mBEEF run on Pb3O4 (space group P42/mbc), As substituting for O (site 2 of 2), 1 in 16 (remark: doubtful) finished: computed largest energy gap near the Fermi level = 0.480 eV [observed: undoped Pb3O4 (P42/mbc): band gap 2.1 eV (diffuse reflectance spectroscopy)]
HSE06 run on Pb3SnS4 (space group R-3m) finished: computed largest energy gap near the Fermi level = 0.551 eV, computed occupied-unoccupied gap = 0.551 eV
DD-r2SCANH run on ordered Cs0.5K0.5NaTe (space group P4mm) finished: computed largest energy gap near the Fermi level = 3.506 eV, computed occupied-unoccupied gap = 3.506 eV
LDA run on Bi2OS2 (space group Ibam), lead atom occupying a bismuth lattice site (PbBi), 1 out of 12 finished: computed largest energy gap near the Fermi level = 0.970 eV, computed occupied-unoccupied gap = 0.000 eV [observed: undoped Bi2OS2 (tetragonal layered, CeOBiS2 type, P4/nmm): band gap 0.99 eV (powder, diffuse reflectance)]
HSE06 run on chalcopyrite cadmium silicon phosphide, bromine atom occupying a phosphorus lattice site (BrP), 1 out of 16 finished: computed largest energy gap near the Fermi level = 1.179 eV, computed occupied-unoccupied gap = 0.735 eV [observed: undoped CdSiP2 (I-42d): band gap 2.1 eV (single crystal)]
HSE06 run on zinc-blende indium nitride, tungsten atom occupying an indium lattice site (WIn), 1 out of 27 finished: computed largest energy gap near the Fermi level = 0.323 eV, computed occupied-unoccupied gap = 0.000 eV [observed: undoped InN (zincblende, F-43m): band gap 0.61 eV (direct)]
HSE06 run on Li2PbGeSe4 (space group I-42m) finished: computed largest energy gap near the Fermi level = 2.363 eV, computed occupied-unoccupied gap = 2.363 eV
HSE06 run on HfZr2Pt4Sb4 (space group Fmm2), copper atom occupying a platinum lattice site (CuPt), 1 out of 12 finished: computed largest energy gap near the Fermi level = 1.106 eV, computed occupied-unoccupied gap = 0.000 eV
LDA run on hexagonal Ga2S3 (space group P61) finished: computed largest energy gap near the Fermi level = 1.475 eV, computed occupied-unoccupied gap = 1.475 eV [observed: Ga2S3 (monoclinic, Cc): band gap 3.05 eV (single crystal, 300 K, thermoreflectance)]
HSE12s run on TiS3 (titanium trisulfide), 2D form finished: computed largest energy gap near the Fermi level = 1.132 eV, computed occupied-unoccupied gap = 1.132 eV
PBEsol run on Ga2GeS (space group I-42d), As substituting for Ge, 1 in 8 finished: computed largest energy gap near the Fermi level = 0.536 eV, computed occupied-unoccupied gap = 0.000 eV
DSH run on spinel nickel germanate, boron atom occupying a germanium lattice site (BGe), 1 out of 4 finished: computed largest energy gap near the Fermi level = 3.638 eV, computed occupied-unoccupied gap = 0.000 eV, cell spin magnetic moment = 17 μ_B, maximum local spin moment = 1.836 μ_B
r2SCAN run on Pb6SSe2Te3 (space group P1), Bi substituting for Te (site 2 of 3), 1 in 6 finished: computed largest energy gap near the Fermi level = 0.421 eV, computed occupied-unoccupied gap = 0.000 eV
vdW-DF-cx run on In2TeSe (space group Cm), I substituting for Se, 1 in 9 finished: computed largest energy gap near the Fermi level = 0.408 eV, computed occupied-unoccupied gap = 0.000 eV
r2SCAN+D3(BJ) run on Bi2OSF2 (space group Pmc21), Sn substituting for Bi (7-fold site), 1 in 8 finished: computed largest energy gap near the Fermi level = 1.229 eV, computed occupied-unoccupied gap = 0.818 eV
DD-RSH-CAM+SOC run on ordered Cd2Sn2.5Ge0.5O8 (space group P-1) finished: computed largest energy gap near the Fermi level = 4.078 eV, computed occupied-unoccupied gap = 4.078 eV
PBEsol run on Ga2Si2O7 (space group C2/m), zinc atom occupying a gallium lattice site (ZnGa), 1 out of 8 finished: computed largest energy gap near the Fermi level = 3.610 eV, computed occupied-unoccupied gap = 0.000 eV
PBEsol0 run on CsLa2CuSe4 (space group Cmcm) finished: computed largest energy gap near the Fermi level = 2.437 eV, computed occupied-unoccupied gap = 2.437 eV
SCAN0 run on ScZn2SbO6 (space group R3) finished: computed largest energy gap near the Fermi level = 5.583 eV, computed occupied-unoccupied gap = 5.583 eV
AM05 run on Zn3STe2 (space group C222), neutral zinc self-interstitial (Zn_i), 24 atoms/cell finished: computed largest energy gap near the Fermi level = 0.315 eV, computed occupied-unoccupied gap = 0.315 eV
GW (G0W0 from r2SCAN) run on ordered Hg0.5Zn0.5Te (space group P1), neutral tellurium vacancy defect (VTe) (site 6 of 6), 24 atoms/cell finished: computed largest energy gap near the Fermi level = 1.613 eV, computed occupied-unoccupied gap = 1.613 eV
HSE06 run on CuIrS2 (space group P21/m), Ti substituting for Ir, 1 in 8 (remark: doubtful) finished: computed largest energy gap near the Fermi level = 1.534 eV
HISS+SOC run on MgCd4S3Se2 (space group Cm) finished: computed largest energy gap near the Fermi level = 2.530 eV, computed occupied-unoccupied gap = 2.530 eV
PBEsol run on β-beryllium oxide, selenium atom occupying a beryllium lattice site (SeBe), dopant: Se, 3.12% finished: computed largest energy gap near the Fermi level = 1.946 eV, computed occupied-unoccupied gap = 1.946 eV [observed: undoped BeO (wurtzite, P63mc): band gap 10.6 eV]